DFT results

Q: What does LDA give for monoclinic Si2GeO6 (space group C2)?
A: The E_f is -2.64 eV/atom.

Task: estimate the HSE03 result for a two-dimensional structure of GeSe.
Answer: CBM depth below vacuum 3.20 eV

Q: What does PET-OMat-S (machine-learned potential) give for tetragonal In2AgN (space group P4/mmm)?
A: The V/N is 25.4 Å^3/atom.

Q: What does PBEsol give for trigonal Sc2YN3 (space group P-3m1) (uniaxially strained by +1.6% along [1-100], zero transverse strain)?
A: The ΔE vs. the undeformed cell is 3.692 meV atom⁻¹ and the uniaxial stress (tension positive) is 5.921 GPa.

Task: estimate the PBE result for La2YLuO6 (space group Pm) (+0.8% biaxial strain in the (100) plane).
Answer: conduction-band effective mass 1.41 m_e

Q: What does GFN1-xTB (tight binding) give for hexagonal MoNbS4 (space group P-6m2) (uniaxial [11-20] strain of +1%)?
A: The V/N is 17.1 Å^3/atom.

Task: estimate the PW91 result for CsCl-type MnHg (space group Pm-3m) (remark: doubtful: it includes the strain energy of another functional's geometry).
Answer: E_f -0.02 eV/atom
Experiment gives it a formation enthalpy of -1 kcal/mol, or -0.0217 eV/atom.

Q: What does r2SCAN give for tetragonal Ruddlesden-Popper Hf2Sr3O7?
A: The mass density is 6.934 g cm⁻³, the ⟨d_NN⟩ is 2.184 angstrom, the lattice parameter a is 4.095 angstrom, the c is 20.90 angstrom and the avg. NN distance at the Hf site (6 neighbors) is 2.055 angstrom.

Task: estimate the SevenNet-0 (machine-learned potential) result for rhombohedral SnHfMg2O6 (space group R3).
Answer: bulk modulus K 156 GPa

Task: estimate the PBEsol result for In5GaSb6 (space group Pm) (-1.2% uniaxial strain along [010]).
Answer: V/N 33.5 Å^3/atom

Task: estimate the LDA result for a sheet of WS2 (+1.5% biaxial strain in its plane).
Answer: ΔE vs. the undeformed cell 7.017 meV atom⁻¹ and mean normal membrane stress (tension positive) 2.750 N/m

Task: estimate the r2SCAN result for orthorhombic K2TeOF4 (space group Cmcm) (P = 1.5 GPa).
Answer: V/N 16.4 Å^3/atom
In the lab, K2TeOF4 (Cmcm) at ambient pressure shows a volume of 17.95 Å³/atom (diffraction).

Q: What does SevenNet-0 (machine-learned potential) give for skutterudite CoAs3?
A: The V/N is 17.7 Å^3/atom.
As measured, it has a volume of 17.26 Å³/atom (diffraction).

Q: What does PBE give for RhPd (space group P4/mmm)?
A: The V/N is 14.8 Å^3/atom.

Task: estimate the HSE06 result for LuAgOS (space group I-4m2).
Answer: calculated smallest direct gap 2.345 eV

Task: estimate the LDA result for orthorhombic WNbGeSi3 (space group Amm2).
Answer: N(E) within ~0.2 eV of E_F 0.267 states/eV per atom

Q: What does PW91 give for orthorhombic W3Ni2 (space group Immm)?
A: The N(E) within ~0.2 eV of E_F is 0.707 states/eV per atom.

Q: What does PBE give for cubic RuAl3Ta4 (space group Im-3m)?
A: The E_f is 0.03 eV/atom.

Task: estimate the PBEsol result for trigonal Hg2SeTe (space group P3m1).
Answer: E_f -0.15 eV/atom

Task: estimate the RPBE+D3 result for a sheet of BiSbSeTe2 (remark: doubtful).
Answer: VBM depth below vacuum 5.09 eV

Q: What does PBE give for hexagonal SnCu3 (space group P-6m2)?
A: The N(E) within ~0.2 eV of E_F is 0.402 states/eV per atom and the mean magnitude of the group velocity on the Fermi surface is 7.689 10⁵ m/s.

Q: What does HSE06@PBE give for trigonal Mo2ZrO8 (space group P-3m1) (+0.75% equibiaxial strain in (0001))?
A: The calculated smallest direct gap is 4.958 eV.

Q: What does LDA give for Pd2GeAl (space group C222)?
A: The N(E) within ~0.2 eV of E_F is 0.453 states/eV per atom and the mean magnitude of the group velocity on the Fermi surface is 5.893 10⁵ m/s.

Task: estimate the PBE+D3(BJ) result for trigonal Mo2SSe3 (space group P-3m1) (-0.8% equibiaxial strain in (0001)).
Answer: ΔE vs. the undeformed cell 1.969 meV atom⁻¹ and average in-plane stress (tensile positive) -1.935 GPa

Task: estimate the PBE result for hexagonal GaInO3 (space group P63/mmc).
Answer: E_f -1.69 eV/atom

Task: estimate the r2SCAN result for hexagonal NbSiC2 (space group P63mc) (remark: without LO-TO splitting).
Answer: ω_max(Γ) 715 1/cm

Task: estimate the PBEsol result for a two-dimensional structure of ZrHfS4.
Answer: frequency of the lowest Γ-point optical mode (negative values denote imaginary frequencies) 56.92 1/cm

Q: What does PBEsol give for orthorhombic Pd2PtFe9 (space group Cmmm)?
A: The longest Pt–X distance (X = first-shell neighbor) is 2.603 angstrom.

Task: estimate the LDA result for trigonal AlGa2PAs2 (space group P3m1) ((11-20)-plane biaxial strain: +1.5%, cell clamped out of plane).
Answer: directional harmonic mean hole mass ⟨1/m_h*⟩⁻¹ 0.123 m_e, ΔE vs. the undeformed cell 5.651 meV atom⁻¹ and average in-plane stress (tensile positive) 2.723 GPa

Q: What does PBEsol give for monoclinic VTi3C2N2 (space group Cm) (-2.4% equibiaxial strain in (001))?
A: The longest V–X distance (X = first-shell neighbor) is 2.153 angstrom and the out-of-plane strain normal to (001) is 1.375 %.

Task: estimate the PET-MAD-S 1.6+D3(BJ) (machine-learned potential) result for a two-dimensional structure of InBiBr6 (ε_biax = +2.4% in plane).
Answer: frequency of the lowest Γ-point optical mode (negative values denote imaginary frequencies) 30.76 1/cm

Task: estimate the r2SCAN result for cubic Pd4Mn3O6F6 (space group I-43m).
Answer: calculated gap between occupied and unoccupied bands at the sampled k-points (may overestimate the band gap, reported as 0 below 0.1 eV) 0.00 eV